DFT results

Task: estimate the PBE result for palladium.
Answer: density of states within about 0.2 eV of the Fermi level 2.234 states/eV per atom, mean Fermi velocity 2.739 10⁵ m/s, shear modulus (Hill average) 45.42 GPa, Young's modulus (Hill average) 125.0 GPa, elastic constant C11 201.1 GPa and elastic constant C12 151.0 GPa
In the lab, it shows a shear modulus of 43 GPa (polycrystal), a Young's modulus of 112 GPa (fcc, 298 K), a C11 of 227.1 GPa (fcc, 298 K) and a C12 of 176 GPa (cubic, single crystal).

Task: estimate the PBEsol result for InGaNSb (R3m) ((0001) biaxial strain, ε = +2%).
Answer: density of states within about 0.2 eV of the Fermi level 0.183 states/eV per atom and mean in-plane stress, positive in tension 2.603 GPa

Q: What does WC give for TiWAl<sub>6</sub> (C2/m) (uniaxially strained by -1.5% along [010])?
A: The density of states within about 0.2 eV of the Fermi level is 0.216 states/eV per atom.

Task: estimate the WC result for HfTaSi (Ima2).
Answer: density of states within about 0.2 eV of the Fermi level 0.537 states/eV per atom

Task: estimate the r2SCAN result for W2GeSi3 (Cm) (+2% uniaxial strain along [001], other dimensions held).
Answer: density of states within about 0.2 eV of the Fermi level 0.093 states/eV per atom, energy relative to the unstrained cell 6.965 meV/atom and uniaxial stress, positive in tension 7.968 GPa

Task: estimate the r2SCAN result for Ag<sub>2</sub>Cu<sub>3</sub>NiSn<sub>2</sub> (Pm) (uniaxially strained by +2% along [001]).
Answer: density of states within about 0.2 eV of the Fermi level 0.337 states/eV per atom

Q: What does PBE give for ThCr2Si2-type KNi<sub>2</sub>Se<sub>2</sub> (under 1.5 GPa)?
A: The density of states within about 0.2 eV of the Fermi level is 1.137 states/eV per atom.

Q: What does LAK give for HfTaGeO<sub>6</sub> (Imm2)?
A: The density of states within about 0.2 eV of the Fermi level is 0.093 states/eV per atom.

Q: What does PBE give for Eu<sub>2</sub>HgCd (Fm-3m) (in the unit cell of Eu<sub>2</sub>HgIn) (remark: doubtful)?
A: The density of states within about 0.2 eV of the Fermi level is 1.347 states/eV per atom and the spin polarisation near the Fermi level is 59.61 %.

Q: What does PBE give for Mn<sub>3</sub>SnC (Pm-3m) ((001) biaxial strain, ε = -2%)?
A: The density of states within about 0.2 eV of the Fermi level is 0.730 states/eV per atom, the spin polarisation near the Fermi level is -37.81 %, the largest spin moment on one atom is 1.133 μB, the energy relative to the unstrained cell is 14.57 meV/atom and the mean in-plane stress, positive in tension is -10.23 GPa.
Experiment gives unstrained Mn3SnC (cubic antiperovskite, Pm-3m) an ordered moment of 2.5 μB (for Mn, 6 K, neutron powder diffraction).

Task: estimate the LDA result for bcc chromium.
Answer: density of states within about 0.2 eV of the Fermi level 0.689 states/eV per atom, mean Fermi velocity 5.592 10⁵ m/s, Drude plasma energy (mean over directions) 7.740 eV and resistivity times mean free path, ρλ (mean over directions) 5.335 10⁻¹⁶ Ω m²

Task: estimate the r2SCAN+SOC result for In<sub>2</sub>AlAsSb<sub>2</sub> (P3m1) ((0001) biaxial strain, ε<sub>∥</sub> = +1.6%, ε<sub>⊥</sub> = 0) (remark: doubtful).
Answer: density of states within about 0.2 eV of the Fermi level 0.027 states/eV per atom

Task: estimate the PBEsol result for zinc-blende manganese mononitride (F-43m) ((110) biaxial strain, ε = +1%) (remark: doubtful).
Answer: density of states within about 0.2 eV of the Fermi level 0.607 states/eV per atom

Task: estimate the LDA result for alpha-ZrSi (Pnma) (+2.25% shear strain between [010] and [100]).
Answer: density of states within about 0.2 eV of the Fermi level 0.263 states/eV per atom

Task: estimate the LDA result for MnCoPdNi (Pmmm) ((001) biaxial strain, ε<sub>∥</sub> = +1%, ε<sub>⊥</sub> = 0).
Answer: density of states within about 0.2 eV of the Fermi level 1.390 states/eV per atom, spin polarisation near the Fermi level -8.01 % and largest spin moment on one atom 2.993 μB

Task: estimate the PBEsol result for Li<sub>2</sub>HgPb (P6<sub>3</sub>/mmc) (remark: doubtful).
Answer: density of states within about 0.2 eV of the Fermi level 0.118 states/eV per atom

Task: estimate the SCAN result for ε-Ti2N (P42/mnm) (+0.5% biaxial strain in the (001) plane).
Answer: density of states within about 0.2 eV of the Fermi level 0.465 states/eV per atom

Task: estimate the PBE+D3 result for Li<sub>2</sub>H (P-3m1).
Answer: density of states within about 0.2 eV of the Fermi level 0.179 states/eV per atom and mean Fermi velocity 6.766 10⁵ m/s

Task: estimate the SCAN result for rock-salt indium antimonide.
Answer: density of states within about 0.2 eV of the Fermi level 0.597 states/eV per atom and mean Fermi velocity 10.57 10⁵ m/s

Q: What does PBE give for NbCrSi (P-62m) (uniaxially strained by +1.6% along [11-20])?
A: The density of states within about 0.2 eV of the Fermi level is 0.546 states/eV per atom, the energy relative to the unstrained cell is 2.744 meV/atom and the uniaxial stress, positive in tension is 4.130 GPa.

Task: estimate the LAK result for BaTi<sub>2</sub>HfO<sub>6</sub> (P4/mmm) (in the unit cell of SrTi<sub>2</sub>HfO<sub>6</sub>).
Answer: density of states within about 0.2 eV of the Fermi level 0.483 states/eV per atom

Q: What does r2SCAN give for InGaAsSb (R3m)?
A: The density of states within about 0.2 eV of the Fermi level is 0.081 states/eV per atom.

Q: What does PBE give for GeNbO<sub>3</sub> (Amm2)?
A: The density of states within about 0.2 eV of the Fermi level is 0.370 states/eV per atom.

Q: What does PBEsol give for TiV2N3 (I4/mmm) (on the lattice of TiNb2N3)?
A: The density of states within about 0.2 eV of the Fermi level is 0.829 states/eV per atom.

Q: What does vdW-DF-C09 give for HfAuGa (P-6m2) ((0001) biaxial strain, ε = +1.5%)?
A: The density of states within about 0.2 eV of the Fermi level is 0.452 states/eV per atom, the energy relative to the unstrained cell is 7.599 meV/atom and the mean in-plane stress, positive in tension is 4.370 GPa.

Q: What does PBEsol give for NbTa<sub>2</sub>Si<sub>6</sub> (C222)?
A: The density of states within about 0.2 eV of the Fermi level is 0.366 states/eV per atom.

Task: estimate the WC result for In<sub>2</sub>NiSn (P3m1) (under 8 GPa).
Answer: density of states within about 0.2 eV of the Fermi level 0.505 states/eV per atom

Task: estimate the PBEsol result for oP10-iron tetraboride ((010) biaxial strain, ε = -3%).
Answer: density of states within about 0.2 eV of the Fermi level 0.302 states/eV per atom, energy relative to the unstrained cell 22.84 meV/atom and mean in-plane stress, positive in tension -17.92 GPa

Q: What does WC give for V<sub>4</sub>GaAlB<sub>4</sub> (Cmmm) (in the unit cell of Mn<sub>4</sub>GaAlB<sub>4</sub>)?
A: The density of states within about 0.2 eV of the Fermi level is 0.843 states/eV per atom.

Task: estimate the PBE result for Sc2PBr (P4/mmm) (at 4 GPa).
Answer: density of states within about 0.2 eV of the Fermi level 1.167 states/eV per atom and mean Fermi velocity 2.703 10⁵ m/s

Q: What does LDA give for Sr2AuC (Cmcm)?
A: The density of states within about 0.2 eV of the Fermi level is 0.730 states/eV per atom.

Task: estimate the PBE result for TiPdSi<sub>2</sub> (Pmn2<sub>1</sub>).
Answer: density of states within about 0.2 eV of the Fermi level 0.420 states/eV per atom